Calculated properties

thallium indium diselenide (R-3m, No. 166); r²SCAN+rVV10; volume 26.7 Å³/atom; vs experiment: TlInSe2 (I4/mcm): volume = 27.90 Å³/atom (diffraction)
ordered AcSb0.5As0.5 (R-3m, No. 166); HSE06 hybrid DFT; theoretical band gap 0.13 eV
BiGa16As15 (P3m1, No. 156), (10-13) surface; r2SCAN meta-GGA; surface energy 0.72 J/m2
magnesium silicon arsenide (Pna21, No. 33); r²SCANh; volume 23.4 Å³/atom
kyanite-type Al2GeO5 (P-1, No. 2), point defect F_i; the study of a defect (r²SCAN, against HSE06's band edges, with one trapped carrier's self-interaction removed); defect's formation energy in mid-gap, under the growth that favours it 3.97 eV; mid-gap cost of interstitial F from its element 0.79 eV
MgPd2Pb (I4/mmm); r2SCAN meta-GGA; volume 17.8 Å³/atom
pyrochlore neodymium dititanate, neutral point defect V_O; r2SCAN meta-GGA (remark: 4f moments left out); change of the net moment by a vacancy 0.00 μB
high-temperature barium metasilicate; r²SCAN+rVV10; volume 15.8 Å³/atom
PdNiTi6 (Pm-3, No. 200); DFT (PBEsol); formation energy -0.28 eV/atom
calcite-type aluminum orthoborate; r2SCAN meta-GGA; shear modulus 153 GPa; Young's modulus 375 GPa
AgAuZn2 (Fm-3m); r2SCAN meta-GGA; density 11.66 g/cm³; energy above competing phases -5 meV/atom; cohesive energy 2.47 eV/atom; states at Fermi level 0.23 per eV per atom
Ca13Bi3Se4I9 (R3); HSE06 hybrid DFT; theoretical least direct gap 2.00 eV
TlLiNa2P2O7 (C2221, No. 20); r²SCAN+rVV10; net magnetic moment 0.00 μB/atom
MgCa6Ba11B12N24 (Cm, No. 8); r²SCAN+rVV10; density 4.21 g/cm³; energy above competing phases 3 meV/atom; cohesive energy 5.58 eV/atom
CrFe3Co4 (R-3m); r2SCAN meta-GGA; density 8.22 g/cm³; energy above competing phases 65 meV/atom; cohesive energy 4.65 eV/atom; states at Fermi level 0.23 per eV per atom
CuMo6Ti4C8As3 (Aem2, No. 39); r2SCAN meta-GGA; volume 12.2 Å³/atom
NiAs-type BaO (P63/mmc); r2SCAN meta-GGA; shear modulus 30 GPa; Young's modulus 78 GPa; vs experiment: BaO (cubic, Fm-3m): shear modulus = 36 GPa (single crystal, 298 K, Hill average from single-crystal moduli)
LiMg3Ga3Te8 (P-4); r2SCAN meta-GGA; volume 32.2 Å³/atom
SnCa4As4 (P-421c, No. 114); r²SCAN+rVV10; volume 27.5 Å³/atom
MoCoTeO6 (P21212, No. 18); r²SCAN+U+rVV10; largest atomic moment 2.61 μB; magnetisation 0.00 T; lead of parallel spins over the best other order -12 meV per magnetic atom; vs experiment: ordered moment = 3.444 μB (single crystal, for Co, 5 K, single-crystal neutron diffraction)
ordered Ga0.2Al0.8As (Cmc21, No. 36); HSE06 hybrid DFT; theoretical band gap 2.28 eV
Ca6PbSiO2 (Fm-3m), (110) surface; r2SCAN meta-GGA (remark: on (110), with the saddle 0.41 eV below the gas); barrier to splitting gaseous NH3 in r2SCAN 0.00 eV
VCr2O5 (Cmcm, No. 63); r2SCAN meta-GGA; net magnetic moment 0.88 μB/atom
Cs2Mg2PtTiSb2O12 (P2); r2SCAN meta-GGA; density 5.33 g/cm³; energy above competing phases 24 meV/atom; cohesive energy 4.77 eV/atom